According to DFT-PBEsol, v_Se^{0} (site 2 of 5) in monoclinic Hf4S2Se5Te (Pm) (calculated in a cell of 48 atoms) has a largest on-site spin moment of 0.000 μ_B.
According to MS1, Li_i^{0} in trigonal RbGeSbBr6 (P312) (calculated in a cell of 27 atoms) (remark: doubtful: the cell's symmetry or starting geometry may have kept it from a lower structure) has a largest on-site spin moment of 0.301 μ_B.
At the DFT-HSE06 level, v_Sb^{0} in orthorhombic K4Ag2SbBi (Amm2) (calculated in a cell of 32 atoms) shows a largest on-site spin moment of 0.042 μ_B.
At the DFT-HSE06 level, orthorhombic magnesium chromium aluminum oxide MgCrAlO4 (Imma) shows a largest on-site spin moment of 2.491 μ_B.
According to OFR2, monoclinic cadmium ruthenium telluride Cd11RuTe12 (C2) has a largest on-site spin moment of 1.311 μ_B.
According to HISS, a two-dimensional structure of orthorhombic VOBr2 (Immm) (2-layer stack) has a largest on-site spin moment of 0.900 μ_B.
Measurements on Ni2SiO4 (Pnma) find an ordered moment of 2.08 μB (for Ni, 2 K, neutron powder diffraction). At the r2SCAN+rVV10 level, Ni2SiO4 (Fd-3m) shows a largest on-site spin moment of 1.659 μ_B.
According to DFT-r2SCAN, the (010) surface of Rb4IrO4 (C2/m) (9.7 Å film) (remark: doubtful: two programs disagree under PBEsol) has a largest on-site spin moment of 1.358 μ_B.